DFT results

C26H30Cu2N4O10 (P-1) / r2SCAN+rVV10 / shear modulus μ 7.8 GPa / modulus of elasticity 20.5 GPa / Poisson's ratio 0.32 / calculated density 1.73 g/cm^3 / bulk modulus 15.1 GPa / elastic anisotropy index Aᵁ 4.8
Fe4CoAl2 (R-3m) / r2SCAN / shear modulus μ 79.9 GPa / modulus of elasticity 205 GPa / Poisson's ratio 0.28 / calculated density 6.66 g/cm^3 / bulk modulus 156 GPa / elastic anisotropy index Aᵁ 1.7
GeMnSr (P4/nmm) / r2SCAN / shear modulus μ 35.8 GPa / modulus of elasticity 85.5 GPa / Poisson's ratio 0.20 / calculated density 4.94 g/cm^3 / bulk modulus 46.2 GPa / elastic anisotropy index Aᵁ 0.56
P3Se4SiY8 (R-3m) / r2SCAN / shear modulus μ 55.3 GPa / modulus of elasticity 135 GPa / Poisson's ratio 0.23 / calculated density 5.01 g/cm^3 / bulk modulus 82.2 GPa / elastic anisotropy index Aᵁ 0.58
As2Ni4Zr (P42/mnm) / r2SCAN / shear modulus μ 71.7 GPa / modulus of elasticity 191 GPa / Poisson's ratio 0.33 / calculated density 8.58 g/cm^3 / bulk modulus 187 GPa / elastic anisotropy index Aᵁ 0.11
Ti2IrPt (P4/mmm) / r2SCAN / shear modulus μ 91.2 GPa / modulus of elasticity 241 GPa / Poisson's ratio 0.32 / calculated density 13.2 g/cm^3 / bulk modulus 225 GPa / elastic anisotropy index Aᵁ 0.36
Gd2(CN2)NBr (Cmmm) / r2SCAN / shear modulus μ 35.3 GPa / modulus of elasticity 93.6 GPa / Poisson's ratio 0.32 / calculated density 6.41 g/cm^3 / bulk modulus 87.5 GPa / elastic anisotropy index Aᵁ 0.85
Al6CoGa2 (P-62m) / r2SCAN / shear modulus μ 43.0 GPa / modulus of elasticity 111 GPa / Poisson's ratio 0.29 / calculated density 4.25 g/cm^3 / bulk modulus 83.1 GPa / elastic anisotropy index Aᵁ 0.66
steedeite (BH2Mn2NaO11Si3) / r2SCAN+U / shear modulus μ 46.4 GPa / modulus of elasticity 118 GPa / Poisson's ratio 0.27 / calculated density 3.18 g/cm^3 / bulk modulus 81.1 GPa / elastic anisotropy index Aᵁ 0.59
monoclinic K3Fe(CN)6 (P21/c) / r2SCAN / shear modulus μ 4.7 GPa / modulus of elasticity 12.9 GPa / Poisson's ratio 0.39 / calculated density 1.88 g/cm^3 / bulk modulus 18.6 GPa / elastic anisotropy index Aᵁ 6.7 [experimental value: density = 1.85 g/cm³ (monoclinic, 298 K)]
O6Rb6Te (R-3) / r2SCAN / shear modulus μ 14.6 GPa / modulus of elasticity 36.5 GPa / Poisson's ratio 0.25 / calculated density 4.57 g/cm^3 / bulk modulus 23.5 GPa / elastic anisotropy index Aᵁ 2.3
La2ScVS6 (P21/c) / r2SCAN / shear modulus μ 34.7 GPa / modulus of elasticity 91.1 GPa / Poisson's ratio 0.31 / calculated density 4.30 g/cm^3 / bulk modulus 81.0 GPa / elastic anisotropy index Aᵁ 0.59
CuKNd2S4 (Cmcm) / r2SCAN / shear modulus μ 29.8 GPa / modulus of elasticity 75.2 GPa / Poisson's ratio 0.26 / calculated density 4.37 g/cm^3 / bulk modulus 52.0 GPa / elastic anisotropy index Aᵁ 0.34
Cl6OS6Ta2U (P-1) / r2SCAN+rVV10 / shear modulus μ 8.3 GPa / modulus of elasticity 21.0 GPa / Poisson's ratio 0.26 / calculated density 4.20 g/cm^3 / bulk modulus 13.9 GPa / elastic anisotropy index Aᵁ 2.0
LaP2Rh5 (Immm) / r2SCAN / shear modulus μ 69.2 GPa / modulus of elasticity 185 GPa / Poisson's ratio 0.34 / calculated density 9.45 g/cm^3 / bulk modulus 187 GPa / elastic anisotropy index Aᵁ 1.7
CoSbTe (P2/m) / r2SCAN / shear modulus μ 65.5 GPa / modulus of elasticity 160 GPa / Poisson's ratio 0.22 / calculated density 8.14 g/cm^3 / bulk modulus 95.7 GPa / elastic anisotropy index Aᵁ 0.46 [experimental value: CoSbTe (marcasite type, Pnnm): density = 8.11 g/cm³ (298 K, X-ray density)]
InLa2Pd (P4/mmm) / r2SCAN / shear modulus μ 16.9 GPa / modulus of elasticity 46.4 GPa / Poisson's ratio 0.37 / calculated density 7.47 g/cm^3 / bulk modulus 58.6 GPa / elastic anisotropy index Aᵁ 0.23
Pd6Pt2Sn (C2/m) / r2SCAN / shear modulus μ 51.5 GPa / modulus of elasticity 142 GPa / Poisson's ratio 0.38 / calculated density 13.7 g/cm^3 / bulk modulus 194 GPa / elastic anisotropy index Aᵁ 1.2
PrSn2 (Cmmm) / r2SCAN / shear modulus μ 30.5 GPa / modulus of elasticity 77.4 GPa / Poisson's ratio 0.27 / calculated density 7.31 g/cm^3 / bulk modulus 52.5 GPa / elastic anisotropy index Aᵁ 0.91
SrCu2SeS (Cmcm) / r2SCAN / shear modulus μ 31.1 GPa / modulus of elasticity 81.3 GPa / Poisson's ratio 0.31 / calculated density 5.58 g/cm^3 / bulk modulus 69.4 GPa / elastic anisotropy index Aᵁ 0.88
CFSr (C2/m) / r2SCAN / shear modulus μ 18.3 GPa / modulus of elasticity 49.6 GPa / Poisson's ratio 0.36 / calculated density 3.71 g/cm^3 / bulk modulus 56.3 GPa / elastic anisotropy index Aᵁ 7.3
La2Rh2PdSi3 (Amm2) / r2SCAN / shear modulus μ 62.4 GPa / modulus of elasticity 161 GPa / Poisson's ratio 0.29 / calculated density 7.32 g/cm^3 / bulk modulus 129 GPa / elastic anisotropy index Aᵁ 0.14
V3W (Immm) / r2SCAN / shear modulus μ 48.9 GPa / modulus of elasticity 137 GPa / Poisson's ratio 0.40 / calculated density 10 g/cm^3 / bulk modulus 222 GPa / elastic anisotropy index Aᵁ 1.1
AsGe3P2 (C2/m) / r2SCAN+rVV10 / shear modulus μ 26.2 GPa / modulus of elasticity 62.5 GPa / Poisson's ratio 0.19 / calculated density 4.41 g/cm^3 / bulk modulus 21.4 GPa / elastic anisotropy index Aᵁ 4.8
H3ISr2 (P-3m1) / r2SCAN / shear modulus μ 22.2 GPa / modulus of elasticity 54.8 GPa / Poisson's ratio 0.24 / calculated density 4.25 g/cm^3 / bulk modulus 34.6 GPa / elastic anisotropy index Aᵁ 0.93
CaZrO3 (Cmcm) / r2SCAN / shear modulus μ 71.3 GPa / modulus of elasticity 184 GPa / Poisson's ratio 0.29 / calculated density 4.71 g/cm^3 / bulk modulus 146 GPa / elastic anisotropy index Aᵁ 1.0 [experimental value: CaZrO3 (Pnma): Young's modulus = 180 GPa (ceramic), bulk modulus = 154 GPa (high-pressure diffraction); CaZrO3 (perovskite type, Pnma): density = 4.621 g/cm³ (X-ray cell volume)]
HfGeTe (P4/nmm) / r2SCAN / shear modulus μ 33.1 GPa / modulus of elasticity 77.9 GPa / Poisson's ratio 0.18 / calculated density 8.83 g/cm^3 / bulk modulus 23.6 GPa / elastic anisotropy index Aᵁ 5.0 [experimental value: density = 9.88 g/cm³ (tetragonal, X-ray density)]
O2Sc3Se2 (C2/m) / r2SCAN / shear modulus μ 51.9 GPa / modulus of elasticity 132 GPa / Poisson's ratio 0.27 / calculated density 4.51 g/cm^3 / bulk modulus 96.3 GPa / elastic anisotropy index Aᵁ 0.85
C28H38Cl2Cu2N2P2PtS2 (P-1) / r2SCAN+rVV10 / shear modulus μ 5.1 GPa / modulus of elasticity 13.2 GPa / Poisson's ratio 0.30 / calculated density 1.87 g/cm^3 / bulk modulus 10.4 GPa / elastic anisotropy index Aᵁ 2.3
CuTi4Zn5 (P4/mmm) / r2SCAN / shear modulus μ 68.1 GPa / modulus of elasticity 171 GPa / Poisson's ratio 0.26 / calculated density 6.54 g/cm^3 / bulk modulus 118 GPa / elastic anisotropy index Aᵁ 0.97
Bi4Ca2MgZn (I-4m2) / r2SCAN+rVV10 / shear modulus μ 25.7 GPa / modulus of elasticity 63.6 GPa / Poisson's ratio 0.24 / calculated density 7.39 g/cm^3 / bulk modulus 37.9 GPa / elastic anisotropy index Aᵁ 0.41
BBaGeIr2 (I4mm) / r2SCAN / shear modulus μ 57.6 GPa / modulus of elasticity 143 GPa / Poisson's ratio 0.24 / calculated density 10.3 g/cm^3 / bulk modulus 83.6 GPa / elastic anisotropy index Aᵁ 1.2